DFT results

PdTeSe [P3m1] | DFT (r2SCAN) | DOS within ~0.2 eV of EF 0.405 states/eV per atom | mean Fermi speed 5.989 10⁵ m/s
SnGeBi4Se4Te4, neutral V_Te (site 4 of 4) in a sheet, 28-atom supercell | DFT (PBEsol) | vertical height h between the lowest and highest atoms 10.74 angstrom | average nearest-neighbor outward relaxation at the defect site -0.175 angstrom | largest displacement of a host atom 0.398 angstrom
In4PAs3 [Pmm2] | DFT (PBE) | enthalpy of formation -0.23 eV per atom
HgZnSe2 [R3m], Ga_Hg, -1% biaxial strain in the (0001) plane (cubic {111}), 1 in 7 substituted | DFT (LDA) (remark: doubtful: it includes the strain energy of another functional's geometry) | energy of substitution -0.28 eV
Pt2SnSi [Pmn21], (1 0 0)-oriented surface, film thickness 5.4 Å | DFT (PBEsol) | computed band-gap energy 0.00 eV
VSn2S6 [C2/m] | DFT (LDA) | DOS within ~0.2 eV of EF 0.458 states/eV per atom | spin polarization P close to the Fermi level 59.09 % | maximum local spin moment 0.813 μ_B
Ge2SiN4 [Pm], Sb_Ge (site 2 of 4), site fraction 1/8 | DFT (PBEsol) (remark: doubtful) | energy of substitution 3.77 eV
W3MoS2Se6 [P3m1], neutral O interstitial, 36-atom cell | PBE+D3(BJ) | largest displacement of a host atom 1.564 angstrom
Ge2SSe [P21/m], sheet, 3 layers | DFT (LDA) | EA 3.90 eV
GaAl2InO6 [Cm] | DFT (PBE) | GaAl3O6–GaIn3O6 mixing energy (Cm endmembers as reference) 75.16 meV per atom
BaAg2TiS4 [I222] | PET-OMat-S (machine-learned potential) | lowest optical phonon frequency at Γ (imaginary shown as negative) 36.14 cm-1
Al2GaP2As [P3m1], (11-20)-oriented surface, film thickness 7.9 Å | DFT (LDA) | computed minimum vertical band gap 1.417 eV
Mn2NiSi [I-4m2] | PW91 (remark: doubtful) | DOS within ~0.2 eV of EF 0.798 states/eV per atom | mean Fermi speed 1.786 10⁵ m/s | spin polarization P close to the Fermi level 6.69 % | maximum local spin moment 1.639 μ_B
cubic K3Sb [Fm-3m], neutral V_Sb, 32-atom supercell | DFT (PBEsol) | net spin magnetisation per cell 0.997 μ_B | maximum local spin moment 0.007 μ_B
3C-Ag, (1 1 1)-oriented surface, film thickness 14.4 Å | DFT (PBE) | work function φ 4.43 eV; vs lab value: work function = 4.6 eV (single crystal, (111) face, UPS secondary electron cutoff)
SnF4 [I4/mmm] | PET-MAD-S 1.6+D3(BJ) (machine-learned potential) | mean atomic volume 13.0 Å3/atom; vs lab value: volume = 13.01 Å³/atom (diffraction)
CsK3Cl4 [R-3m] | DFT (PBE) | elastic stiffness constant C13 12.03 GPa | elastic stiffness constant C33 24.13 GPa | elastic stiffness constant C44 11.69 GPa | Poisson's ratio from the Hill-averaged bulk and shear moduli 0.275 | longitudinal sound velocity vl (polycrystalline) 3.397 km s⁻¹ | polycrystalline shear wave velocity 1.893 km s⁻¹
rutile SnO2, Cl_O, site fraction 1/16 | DFT (PBEsol) | length of lattice vector a 4.879 angstrom | c lattice constant 3.274 angstrom | mean dopant-site bond length (CN = 3) 2.471 angstrom | lattice volume change on a per-atom basis 6.557 %
CaMg2Sb2, (0001)-cut slab, thickness t ≈ 8 Å | DFT (PBE) | ionization potential (IP) 3.99 eV
GeSiCSn [R3m], As substituting for Sn, 1 in 7 | DFT (r2SCAN) | DOS within ~0.4 eV of EF 0.127 states/eV per atom
PtNi4 [C2/m] | MACE-MPA-0 (machine-learned potential) | mean atomic volume 12.2 Å3/atom
LiInO2 [I41/amd], (1 1 0)-oriented surface, film thickness 6.1 Å | DFT (r2SCAN) | EA 3.57 eV
Sn7PbS2Se2Te4 [P1] | DFT (PBEsol) | Pb4SSeTe2–Sn4SSeTe2 mixing energy (C2/m endmembers as reference) 1.359 meV per atom
Cd2ZnSeTe2 [Imm2] | DFT (r2SCAN) | computed band-gap energy 1.05 eV